Computed values

ordered YAs0.5Sb0.5 (P3m1, no. 156) (at 3 GPa) was studied in DFT (PBEsol), where its volume equals 25.6 Å³ per atom. Ba2AgB2O6 (C2/m, no. 12) was studied in MACE-MPA-0 (machine-learned potential), where its volume equals 15.0 Å³ per atom. Mg8Pd2Ag4SnSi (C2/m, no. 12) (at 3 GPa) was studied in DFT (PBEsol), where its volume equals 17.0 Å³ per atom. Within DFT (r2SCAN), RbAg3F6 (Cmmm, no. 65) is found to have a volume of 16.8 Å³ per atom. Within DFT (PBEsol), MnFe3PdNi (Pm, no. 6) is found to have a volume of 11.6 Å³ per atom. Within PET-OMAD-S (machine-learned potential), Rb3KBe2Pb2 (Pm, no. 6) is found to have a volume of 35.7 Å³ per atom. Within DFT (PBEsol), In5Al3As5Sb3 (R3m, no. 160) is found to have a volume of 28.4 Å³ per atom. Ti2SnPtS8 (P3m1, no. 156) ((0001) biaxial strain, ε = -2.4%) was studied in r2SCAN+rVV10, where its volume equals 19.7 Å³ per atom. Within DFT (r2SCAN), Au2In2Sb (P-3m1) is found to have a volume of 24.1 Å³ per atom. Within r2SCAN+D3(BJ)-ATM, C11H7N (P21) (at 1.5 GPa) is found to have a volume of 9.0 Å³ per atom. As measured, C11H7N (P21) at ambient pressure has a volume of 10.20 Å³/atom (100 K, diffraction). Mg2ScTiIr2Zn2 (P-4m2, no. 115) was studied in r2SCAN+SOC, where its volume equals 15.8 Å³ per atom. Within optB88-vdW, Lu3TlC (Pm-3m, no. 221) is found to have a volume of 21.5 Å³ per atom. Within hybrid DFT (HSE06), Sr4SbAsBr2 (P21/m, no. 11) is found to have a volume of 35.6 Å³ per atom. Within MACE-MPA-0 (machine-learned potential), CaCuO2 (Cmmm) (at 8 GPa) is found to have a volume of 11.3 Å³ per atom. Within SevenNet-0 (machine-learned potential), Ru2Co8In5Ga (I4/mmm, no. 139) is found to have a volume of 14.4 Å³ per atom. Within rVV10, VSn4Se10 (P-3m1, no. 164) is found to have a volume of 25.9 Å³ per atom. Within SevenNet-l3i5 (machine-learned potential), Ga4P2AsSb (P3m1, no. 156) is found to have a volume of 23.5 Å³ per atom. Within TM, CaYCo2Ga (Imm2) is found to have a volume of 18.0 Å³ per atom. Within DFT (r2SCAN), Zn3Se2Te (I-4m2, no. 119) is found to have a volume of 24.6 Å³ per atom. Within r2SCAN-L, W4NiGaS8 (F-43m, no. 216) is found to have a volume of 17.4 Å³ per atom. ordered PbSe0.5S1.5 (Pmc21, no. 26) was studied in PET-OMat-S (machine-learned potential), where its volume equals 25.1 Å³ per atom. Ti3CoPd2Ge3 (Amm2) (-0.5% biaxial strain in the (001) plane) was studied in PET-OMat-S (machine-learned potential), where its volume equals 15.1 Å³ per atom. Within r2SCAN+D3(BJ), C4H20B4Cl2N2O6 (P-1) is found to have a volume of 9.3 Å³ per atom. B1 TaC ((111) biaxial strain, ε = -3.6%) was studied in MS-B86bl, where its volume equals 10.6 Å³ per atom. In experiments on unstrained TaC (Fm-3m), the volume is 11.04 Å³/atom (diffraction).